Computed values

compound & symmetry & case & method & remark & result & experimental value \\
\hline
GaBP2 & P3m1 & (11-20) surface, 7.0 Å film & HSE06 & - & electron affinity 3.9 eV & - \\
Li-Au compound Li3Au & No. 225 & neutral vacant gold site, 32-atom cell & rSCAN & - & density of states within about 0.4 eV of the Fermi level 0.326 states/eV per atom & - \\
platinum ditelluride (PtTe2) & - & two-dimensional crystal & PBE & - & electron affinity 4.0 eV & - \\
chromium tantalum selenide CrTaSe4 & No. 31 & two-dimensional crystal, 2 layers & rev-vdW-DF2 & - & net magnetic moment 0.4 μB per atom & - \\
KF & Fm-3m & (110) surface, 3.8 Å film & HSE06@PBE & - & theoretical band gap 6.8 eV & bulk KF (rock-salt, Fm-3m): band gap 11.0 eV (approximate) \\
Ag-Pd compound Ag3Pd & No. 221 & (111) surface, 9.4 Å film & PET-OMat-S (machine-learned potential) & - & surface energy 0.8 J/m² & - \\
15R-carborundum & - & neutral vacant carbon site (site 1 of 5), 40-atom cell, C-rich & SevenNet-0 (machine-learned potential) & - & formation energy 3.0 eV & - \\
sodium silver chloride Na4AgCl5 & No. 12 & - & r2SCAN & - & lattice constant a 6.825 Å; lattice constant b 19.68 Å; lattice constant c 3.953 Å & - \\
MoWSe3S & No. 156 & - & r²SCAN+D3(BJ) & - & volume 20 Å³ per atom & - \\
NiAs-type vanadium monophosphide & - & - & PBEsol & - & lattice constant a 3.095 Å; lattice constant c 6.266 Å; density 5.232 g/cm³; mean distance to the nearest neighbour 2.377 Å; mean distance from P to its 6 nearest neighbours 2.377 Å & a = 3.18, c = 6.22 Å (powder X-ray diffraction), density 5 g/cm³ (X-ray) \\
Zn2GaScIn2O8 & No. 6 & - & LDA & doubtful: it includes the strain energy of another functional's geometry & energy of mixing from InGaZnO4 and InScZnO4 in the R3m structure 1.126 meV/atom & - \\
Al3Ga3AsP5 & No. 8 & - & PBE+D3(BJ) & doubtful: it includes the strain energy of another functional's geometry & energy of mixing from GaAlAs2 and GaAlP2 in the P1 structure 3.850 meV/atom & - \\